First-principles data

With PBEsol, we obtain for zinc-blende gallium(III) nitride (F-43m, no. 216) a density of 6.109 g/cm³, a mean nearest-neighbor separation of 1.948 angstrom, a unit-cell edge length a of 4.499 angstrom and an average of the 4 shortest interatomic distances from the Ga site of 1.948 angstrom. Experimentally, it has a density of 6.095 g/cm³ (zincblende) and a = 4.5 Å (zincblende, 298 K).

Calculations on yttrium orthoscandate (YScO<sub>3</sub>) (P3m1, no. 156) with HSE06 yield a calculated E<sub>gap</sub> of 5.37 eV. In experiments on YScO3 (phase not stated), the band gap is 5.8 eV (film, co-sputtered on Ge).

Calculations on ordered Mg<sub>0.75</sub>Cd<sub>0.25</sub>F<sub>2</sub> (Pm-3m, no. 221) with PBE yield a calculated E<sub>gap</sub> of 4.57 eV.

Calculations on Zn2SSe (P3m1) with PBE yield a harmonic average of the effective mass of holes over crystal directions of 0.345 m0.

Calculations on alpha-quartz SiO2 (P3121) (+0.75% biaxial strain in the (0001) plane) with PBEsol yield a volume of 13.1 A^3/atom. Experiment gives unstrained SiO2 (P3121) a volume of 12.58 Å³/atom (diffraction).

With GLLB-SC, we obtain for h-boron nitride (external pressure of 4.5 GPa) an effective mass of electrons of 0.53 m0.

With PBE, we obtain for NbRuO<sub>4</sub> (Cmmm, no. 65) ((001) biaxial strain, ε = -1.2%) a unit-cell edge length a of 6.617 angstrom, a b of 6.654 angstrom, a cell length c of 3.097 angstrom, a density of 6.283 g/cm³, a mean nearest-neighbor separation of 2.012 angstrom and a min. Ru–1NN distance of 2.026 angstrom.

Calculations on ordered Zr<sub>0.5</sub>Ti<sub>0.5</sub>Si (Pmn2<sub>1</sub>, no. 31) ((001) biaxial strain, ε = -4.5%) with PBE yield a unit-cell edge length a of 3.560 angstrom, a b of 6.467 angstrom, a cell length c of 5.318 angstrom, a density of 5.297 g/cm³, a mean nearest-neighbor separation of 2.475 angstrom and a min. Si–1NN distance of 2.379 angstrom.

With r2SCAN, we obtain for SnHf<sub>2</sub>O<sub>6</sub> (Immm, no. 71) a calculated E<sub>gap</sub> of 2.62 eV.

Calculations on ordered Sc<sub>0.25</sub>In<sub>0.75</sub>N (P3m1, no. 156) with PBEsol yield a volume of 15.1 A^3/atom.

With PBEsol, we obtain for RuLaSi (P4/nmm, no. 129) ((001) biaxial strain, ε = -3%) a unit-cell edge length a of 4.083 angstrom, a cell length c of 7.234 angstrom, a density of 7.381 g/cm³, a mean nearest-neighbor separation of 2.619 angstrom, a min. Ru–1NN distance of 2.383 angstrom and a longest Ru–X distance (X = first-shell neighbor) of 2.383 angstrom. Experiment gives unstrained RuLaSi (P4/nmm) a = 4.211, c = 7.078 Å (diffraction).

With MS2, we obtain for Hf<sub>2</sub>WSiO<sub>8</sub> (P2, no. 3) a ΔH<sub>f</sub> of -2.85 eV per atom.